Computed values

As1 Na1 O4 Zn1 (I-4) by LDA → computed smallest direct gap 3.197 eV
Na1 Sb1 Sr1 (F-43m), fixed NaSrAs cell by DD-PBE0 → computed smallest direct gap 2.380 eV
Fe2 In1 Nb1 (Fm-3m), (110) in-plane biaxial strain of +2% by HSE06 → computed smallest direct gap 1.466 eV, energy relative to the unstrained cell 14.55 meV/atom, mean in-plane stress, positive in tension 7.993 GPa
MgPbSn2Te4 (P2/m) by r2SCAN0+SOC → computed smallest direct gap 0.623 eV
hexagonal Ga2S3, (0001) in-plane biaxial strain of -1% by HSE06 → computed smallest direct gap 2.948 eV; vs experimental value: unstrained Ga2S3 (Cc): band gap = 2.8 eV
Cl6 Cs2 Na1 Rh1 (P-3m1) by HSE06 → computed smallest direct gap 3.565 eV
alpha-V2O5, (001) in-plane biaxial strain of -0.5% by PBE0 → computed smallest direct gap 4.550 eV; vs experimental value: unstrained V2O5 (Pmmn): smallest direct gap = 2.3 eV (powder, diffuse reflectance)
O3 Sn2 (C2/m), (001) in-plane biaxial strain of +1% by HSE06+D3(BJ) → computed smallest direct gap 2.631 eV, energy relative to the unstrained cell 1.332 meV/atom, mean in-plane stress, positive in tension 1.348 GPa
chalcopyrite CuGaTe2, +1% axial strain in the [100] direction by HISS+SOC → computed smallest direct gap 1.531 eV, energy relative to the unstrained cell 0.442 meV/atom, uniaxial stress, positive in tension 0.521 GPa; vs experimental value: unstrained CuGaTe2 (chalcopyrite, I-42d): band gap = 1.23 eV
Ga1 Li2 Lu1 S4 (I-4) by DD-RSH-CAM → computed smallest direct gap 5.322 eV
Ag2 Ca1 S2 (I41/amd), fixed SrAg2S2 cell by vdW-DF → computed smallest direct gap 1.783 eV
Cs2 I4 Se1 (I4/mmm), (001) in-plane biaxial strain of +1.2% by optB88-vdW → computed smallest direct gap 1.413 eV
In4PAs3 (Pmm2) by HSE06 → computed smallest direct gap 0.619 eV
ordered In0.5Al0.5As0.5Sb0.5 (Pmm2), (100) in-plane biaxial strain of -3.6% by QSGW (remark: doubtful: the k-mesh, or the interpolation on it, may be too coarse) → computed smallest direct gap 1.119 eV
Ba1 Bi1 Br1 Cd1 (R-3m) by HSE06 → computed smallest direct gap 0.214 eV
CaSb2S3O (Cm), on the lattice of CaIn2S3O by HSE06 → computed smallest direct gap 1.630 eV
Mg4P6N12S (I-43m) by PBEsol → computed smallest direct gap 4.924 eV
3R-CuInO2, under +1.2% shear between [0001] and [1-100] by HSE06 → computed smallest direct gap 2.647 eV, energy relative to the unstrained cell 0.118 meV/atom, shear stress 0.230 GPa
Li1 P1 Sr1 (P-6m2), (11-20) in-plane biaxial strain of +2.4% by sX-LDA → computed smallest direct gap 1.313 eV, energy relative to the unstrained cell 8.547 meV/atom, mean in-plane stress, positive in tension 2.574 GPa
Cl1 F5 Pb2 (I4mm) by GW (G0W0 from r2SCAN) → computed smallest direct gap 4.606 eV
CdZn3SeTe3 (Pmm2) by B1WC → computed smallest direct gap 1.794 eV
Ba1 Ir1 O6 Rh1 (P312), -1% axial strain in the [0001] direction by HSE06 (remark: doubtful) → computed smallest direct gap 0.708 eV
Mg3 S2 Se1 Te3 Zn3 (Cm), -1% axial strain in the [010] direction by GAM → computed smallest direct gap 1.392 eV
open-framework Si (Si24) (Cmcm) by DD-r2SCANH → computed smallest direct gap 1.170 eV; vs experimental value: smallest direct gap = 1.51 eV (single crystal, optical absorption)
ordered Sc0.5In0.5N (Cm) by MS1 → computed smallest direct gap 1.602 eV
C7 Ge1 Si6 (I-4m2) by r2SCAN → computed smallest direct gap 1.765 eV
Al1 Cs2 Sc1 Te4 (C2) by DD-r2SCANH → computed smallest direct gap 3.709 eV
Ba2ZrTiO6 (Fm-3m) by r2SCAN0+SOC → computed smallest direct gap 4.928 eV
Bi1 F1 Te1 (R-3m) by DSH → computed smallest direct gap 1.617 eV
Bi1 Nb1 O4 (Pbcn), fixed BiVO4 cell by PBEsol+U → computed smallest direct gap 2.344 eV; vs experimental value: Bi1 Nb1 O4 (P-1): optical gap = 3.36 eV (at an unstated temperature, by diffuse reflectance, on a polycrystal)
Ag1 Al1 Te2 (I-42d), (110) in-plane biaxial strain of -0.8% by HISS+SOC → computed smallest direct gap 2.283 eV; vs experimental value: unstrained Ag1 Al1 Te2 (chalcopyrite, I-42d): band gap = 2.27 eV (direct)
Ag2HgCl2Br2 (C2), +2.25% shear strain between [001] and [010] by GW (G0W0 from r2SCAN) → computed smallest direct gap 2.954 eV